{"compound": "SmZnGa3", "space_group": "I-4m2", "method": "r2SCAN meta-GGA", "cell volume per atom [Å3/atom]": 18.8}
{"compound": "C2 N4 Si1", "space_group": "P-4n2", "method": "DFT (PBE)", "crystallographic density Dx [g/cm³]": 1.27, "cohesion energy [eV/atom]": 6.08}
{"compound": "B2 Be1 O4", "space_group": "Pna21", "method": "HSE06 hybrid DFT", "total magnetic moment per atom [Bohr magnetons per atom]": 0.00}
{"compound": "F9 Hg3 Rb2", "space_group": "P-3m1", "method": "r2SCAN meta-GGA", "bulk modulus B0 [GPa]": 65}
{"compound": "V2As", "space_group": "P4/nmm", "method": "DFT (PBEsol)", "crystallographic density Dx [g/cm³]": 7.22, "D(EF) [per eV per atom]": 0.97, "expt.": "V2As (phase not stated): density 6.39 g/cm³"}
{"compound": "As3 Na1 Zn4", "space_group": "Amm2", "method": "r2SCAN+rVV10", "shear modulus [GPa]": 17.5, "elastic modulus (E) [GPa]": 45.8}
{"compound": "Be1 O16 S4 Sc2", "space_group": "P-4", "method": "r2SCAN meta-GGA", "heat of formation [eV/atom]": -2.16}
{"compound": "C1 Re3", "space_group": "P-3m1", "method": "r2SCAN meta-GGA", "bulk modulus B0 [GPa]": 412}
{"compound": "O2 Sb1", "space_group": "Pna21", "method": "HSE06 hybrid DFT", "computed VBM–CBM gap [eV]": 3.35, "expt.": "band gap 3.26 eV (powder, UV-vis absorption at room temperature)"}
{"compound": "As2 Hg1", "space_group": "C2/m", "method": "r2SCAN+rVV10", "cell volume per atom [Å3/atom]": 24.3}
{"compound": "P2 S6 Sn1", "space_group": "C2", "method": "HSE06+D3", "cell volume per atom [Å3/atom]": 21.7}
{"compound": "ordered Cs0.75Rb0.25Pb", "space_group": "Cc", "method": "r2SCAN meta-GGA", "total magnetic moment per atom [Bohr magnetons per atom]": 0.00}
{"compound": "Al2 Bi2 O7 Sr1", "space_group": "I4/mmm", "method": "r2SCANh", "computed Eg^dir [eV]": 3.72, "crystallographic density Dx [g/cm³]": 8.00, "formation energy ΔEcp relative to the most competing phases [meV atom⁻¹]": 79}
{"compound": "Al2 Lu2 O7 Sr1", "space_group": "I4/mmm", "method": "r2SCANh", "total magnetic moment per atom [Bohr magnetons per atom]": 0.00}
{"compound": "Ga1 Mo2 Na1 O8", "space_group": "P-3m1", "method": "r2SCAN meta-GGA", "total magnetic moment per atom [Bohr magnetons per atom]": 0.00}
{"compound": "Ag1 F6 Na1 Pb2", "space_group": "R3", "method": "r2SCAN meta-GGA", "cell volume per atom [Å3/atom]": 16.0}
{"compound": "Fe1 Ge1 K1 O4", "space_group": "P63", "method": "r2SCAN+U", "total magnetic moment per atom [Bohr magnetons per atom]": 0.00}
{"compound": "Mo2 O4 Sr1", "space_group": "Cmcm", "method": "r2SCAN+U", "total magnetic moment per atom [Bohr magnetons per atom]": 0.00}
{"compound": "Cu1 Ru1 Zn2", "space_group": "Fm-3m", "method": "r2SCAN meta-GGA", "bulk modulus B0 [GPa]": 173}
{"compound": "F4 Li2 Ni1", "space_group": "P2", "method": "r2SCAN meta-GGA", "cell volume per atom [Å3/atom]": 9.9}
{"compound": "Ag3 Li1 Te2", "space_group": "P-1", "method": "r2SCAN+rVV10", "total magnetic moment per atom [Bohr magnetons per atom]": 0.00}
{"compound": "F3 K1 Pt1", "space_group": "Pm-3m", "method": "r2SCAN meta-GGA", "crystallographic density Dx [g/cm³]": 5.90, "formation energy ΔEcp relative to the most competing phases [meV atom⁻¹]": 361, "cohesion energy [eV/atom]": 3.62}
{"compound": "Br2 Eu2 N1", "space_group": "P-3m1", "method": "DFT (PBE)", "total magnetic moment per atom [Bohr magnetons per atom]": 2.60}
{"compound": "Ag1 Lu1 Te2", "space_group": "P-3m1", "method": "r2SCAN with spin-orbit coupling", "VB-edge spin splitting Δv from r2SCAN [meV]": 0.000, "r2SCAN-calculated Rashba SOC parameter α of the VB edge [eV Å]": 0.00, "CB-edge spin splitting Δc from r2SCAN [meV]": 0.000, "r²SCAN conduction-band-edge Rashba constant [eV Å]": 0.00, "valley splitting at the valence band maximum (r2SCAN) [meV]": 0.000}